Simulation summary

Task: estimate the r2SCAN, at 300 K with vibrations result for rhombohedral Ca3SiO5 (space group R3m).
Answer: equilibrium volume at 300 K (r2SCAN + phonons) 13.80 Å³/atom
Experiment gives it a volume of 13.10 Å³/atom (diffraction).

Task: estimate the r2SCAN, at 300 K with vibrations result for the barium lanthanum zinc oxide BaLa2ZnO5 (space group I4/mcm).
Answer: equilibrium volume at 300 K (r2SCAN + phonons) 15.58 Å³/atom
Measurements on it find a volume of 15.38 Å³/atom (diffraction).

Task: estimate the r2SCAN, at 300 K with vibrations result for Ca2Si5N8 (space group Cc).
Answer: equilibrium volume at 300 K (r2SCAN + phonons) 12.11 Å³/atom

Q: What does r2SCAN, at 300 K with vibrations give for Cs2TlCuVTe4 (space group P212121)?
A: The equilibrium volume at 300 K (r2SCAN + phonons) is 39.13 Å³/atom.

Q: What does r2SCAN, at 300 K with vibrations give for ZrSn3O8 (space group P2/c)?
A: The equilibrium volume at 300 K (r2SCAN + phonons) is 12.13 Å³/atom.

Q: What does r2SCAN, at 300 K with vibrations give for ZrTaSiBO8 (space group I-4m2)?
A: The equilibrium volume at 300 K (r2SCAN + phonons) is 9.95 Å³/atom.

Q: What does r2SCAN, at 300 K with vibrations give for Lu4Zr3O12 (space group P-1)?
A: The equilibrium volume at 300 K (r2SCAN + phonons) is 12.85 Å³/atom.

Task: estimate the r2SCAN, at 300 K with vibrations result for Be2ScTaO6 (space group R-3).
Answer: equilibrium volume at 300 K (r2SCAN + phonons) 10.10 Å³/atom

Q: What does r2SCAN, at 300 K with vibrations give for AlNbO3 (space group Pmn21)?
A: The equilibrium volume at 300 K (r2SCAN + phonons) is 10.98 Å³/atom.

Q: What does r2SCAN, at 300 K with vibrations give for the Ni-Zn compound NiZn2 (space group Cmcm)?
A: The equilibrium volume at 300 K (r2SCAN + phonons) is 12.44 Å³/atom.

Task: estimate the r2SCAN, at 300 K with vibrations result for 2H-copper scandium oxide.
Answer: equilibrium volume at 300 K (r2SCAN + phonons) 12.81 Å³/atom
Measurements on CuScO2 (P63/mmc) find a volume of 12.74 Å³/atom (290 K, diffraction).

Q: What does r2SCAN, at 300 K with vibrations give for RbNaMgCl4 (space group Pnma)?
A: The equilibrium volume at 300 K (r2SCAN + phonons) is 32.95 Å³/atom.

Q: What does r2SCAN, at 300 K with vibrations give for the Mn-Ni-Al compound MnNiAl2 (space group P4/mmm)?
A: The equilibrium volume at 300 K (r2SCAN + phonons) is 12.98 Å³/atom.

Task: estimate the r2SCAN, at 300 K with vibrations result for the copper beryllium aluminum oxide CuBe3AlO5 (space group P63mc).
Answer: equilibrium volume at 300 K (r2SCAN + phonons) 8.11 Å³/atom

Task: estimate the r2SCAN, at 300 K with vibrations result for MgAl2S4 (space group Imma).
Answer: equilibrium volume at 300 K (r2SCAN + phonons) 23.38 Å³/atom
When MgAl2S4 (Pnma) is measured, the volume is 19.10 Å³/atom (diffraction).

Q: What does r2SCAN, at 300 K with vibrations give for Be2SiO4 (space group Pc)?
A: The equilibrium volume at 300 K (r2SCAN + phonons) is 8.81 Å³/atom.
When Be2SiO4 (R-3) is measured, the volume is 8.82 Å³/atom (diffraction).

Task: estimate the r2SCAN, at 300 K with vibrations result for the Sr-Mg-Cd compound Sr6Mg23Cd (space group Fm-3m).
Answer: equilibrium volume at 300 K (r2SCAN + phonons) 28.63 Å³/atom

Q: What does r2SCAN, at 300 K with vibrations give for ordered Hf0.5Zr0.5Cu (space group P1)?
A: The equilibrium volume at 300 K (r2SCAN + phonons) is 17.15 Å³/atom.

Task: estimate the r2SCAN, at 300 K with vibrations result for the Mg-Cu-Zn compound Mg2Cu3Zn (space group P63/mmc).
Answer: equilibrium volume at 300 K (r2SCAN + phonons) 14.64 Å³/atom

Task: estimate the r2SCAN, at 300 K with vibrations result for the magnesium molybdenum oxide Mg3MoO6 (space group R3).
Answer: equilibrium volume at 300 K (r2SCAN + phonons) 10.61 Å³/atom

Task: estimate the r2SCAN, at 300 K with vibrations result for the Pd-Bi compound PdBi (space group P63/mmc).
Answer: equilibrium volume at 300 K (r2SCAN + phonons) 22.91 Å³/atom
Experiment gives it a volume of 22.04 Å³/atom (diffraction).

Q: What does r2SCAN, at 300 K with vibrations give for Ti3MnB8 (space group P6/mmm)?
A: The equilibrium volume at 300 K (r2SCAN + phonons) is 8.44 Å³/atom.

Task: estimate the r2SCAN, at 300 K with vibrations result for the Ti-Ta-Co-Ni compound TiTaCoNi (space group F-43m).
Answer: equilibrium volume at 300 K (r2SCAN + phonons) 14.02 Å³/atom

Q: What does r2SCAN, at 300 K with vibrations give for the cadmium beryllium sulfide Cd4BeS5 (space group I-4)?
A: The equilibrium volume at 300 K (r2SCAN + phonons) is 22.83 Å³/atom.